Compound, Space group, Method, Remark, Result, experimental value
C12H4P2Se2, P-1, r²SCAN+D3(BJ), -, density 2.119 g/cm³; mean distance to the nearest neighbour 1.331 Å; lattice constant a 3.936 Å; lattice constant b 8.469 Å; lattice constant c 17.45 Å; mean distance from the P site to its first shell of neighbours 1.555 Å, -
In4TeSeS2, P1, HSE06+D3, -, energy relative to the Cm order with 50% unlike pairs -2.284 meV/atom, -
MnFeCo3Ni3, C2/m, SevenNet-0 (machine-learned potential), -, lowest optical phonon at the zone centre (negative if imaginary) 106.5 cm⁻¹, -
Al2SnS4, Cmcm, GGA-PBEsol, -, volume 18.4 Å³/atom, -
Sr2MgBN3, P4/mmm, HSE, -, calculated band gap 1.36 eV, -
Pb2Ge2SSe3, Cmmm, PET-OMat-S (machine-learned potential), -, volume 26.1 Å³/atom, -
Pt3Ag2Cu2, C2/m, GGA-PBEsol, -, mean distance from the Pt site to its 12 nearest neighbours 2.730 Å, -
NbMo2O8, P-3m1, LDA, doubtful: it includes the strain energy of another functional's geometry, energy of formation -2.46 eV/atom, -
C10H12O8, P-1, HSE06+D3(BJ), doubtful: the cell isn't fully relaxed, volume 9.8 Å³/atom, "volume 9.75 Å³/atom (110 K, diffraction)"
CsCuC2, P42/mmc, r²SCAN, -, elastic constant C33 20.54 GPa; elastic constant C44 2.16 GPa; Poisson's ratio (Hill average) 0.324, -
W2Sn3S2Se8, P3m1, r²SCAN+rVV10, -, volume 23.5 Å³/atom, -
Pb2RuBiO6, Fm-3m, AM05, -, density of states within about 0.2 eV of the Fermi level 0.287 states/eV per atom; spin polarisation near the Fermi level 34.62 %; largest spin moment on one atom 1.341 μB, -